[DFT-r2SCAN] KTa2W4N8 (space group Pmm2, #25): bulk modulus B0 = 171 GPa
[r2SCAN+U] CsBa14GdNi16O32 (space group Pm): bulk modulus B0 = 68 GPa
[DFT-r2SCAN] W (space group Im-3m): bulk modulus B0 = 321 GPa [measured: bulk modulus 310.6 GPa (single crystal, 298 K, ultrasonic pulse superposition)]
[DFT-r2SCAN] ScRh2In (space group Fm-3m, #225): bulk modulus B0 = 166 GPa
[DFT-r2SCAN] LiMo3O2N2 (space group P21/m, #11): bulk modulus B0 = 221 GPa
[DFT-r2SCAN] La3GdNi4 (space group P3m1, #156): bulk modulus B0 = 42 GPa
[DFT-r2SCAN] MnIrP (space group Pnma): bulk modulus B0 = 166 GPa
[DFT-r2SCAN] Y3Bi13O24 (space group R3, #146): bulk modulus B0 = 53 GPa
[DFT-r2SCAN] Y3BiO6 (space group R-3, #148): bulk modulus B0 = 113 GPa
[r2SCAN+rVV10] TlZr2AsSe2 (space group R-3m, #166): bulk modulus B0 = 69 GPa
[DFT-r2SCAN] La4Zn3O9 (space group Pnma, #62): bulk modulus B0 = 107 GPa
[DFT-r2SCAN] MgV2O6 (space group R-3, #148): bulk modulus B0 = 72 GPa